When orthorhombic Pd2CoFe [#47] is calculated with EAM (force field), the volume is 13 Å³/atom. We ran PBE+D3 on rhombohedral Al2HgBa2O6 [#166] and found that its volume is 17 Å³/atom. We ran PET-OMAD-S (machine-learned potential) on tetragonal ordered MgS0.25Se0.25Te0.5 [#123] and found that its volume is 22 Å³/atom. We ran DFT (r2SCAN) on trigonal ordered In0.25Ga0.25Al0.5P [#156] (+3% biaxial strain in the (0001) plane) and found that its volume is 23 Å³/atom. When hexagonal ordered InGa0.5Al0.5S3 [#187] (at 1 GPa) is calculated with DFT (PBE), the volume is 21 Å³/atom. When orthorhombic ZrSc2As2S2 [#47] (+1.5% biaxial strain in the (010) plane) is calculated with DFT (LDA), the volume is 21 Å³/atom. When thortveitite-type Mg2As2O7 [C2/m] (+0.8% uniaxial strain along [100]) is calculated with DFT (PBEsol), the volume is 12 Å³/atom. In the lab, unstrained Mg2As2O7 (C2/m) shows a volume of 11.77 Å³/atom (diffraction). When rhombohedral boron trisulfide (B2S3) [#167] is calculated with vdW-DF, the volume is 20 Å³/atom. As measured, B2S3 (P21/c) has a volume of 20.04 Å³/atom (diffraction). We ran DFT (PBEsol) on orthorhombic ordered Mg0.5Zn0.5O [#46] (+0.75% uniaxial strain along [010]) and found that its volume is 12 Å³/atom. When monoclinic Nb3ZrO8 [#8] is calculated with DFT (PBE), the volume is 14 Å³/atom. We ran SCAN on Ca6BiSiN2 [Fm-3m] and found that its volume is 23 Å³/atom. When monoclinic ordered Hf0.4Zr0.2Ti0.4N [#8] (-1.2% biaxial strain in the (010) plane) is calculated with PET-OMat-S (machine-learned potential), the volume is 11 Å³/atom.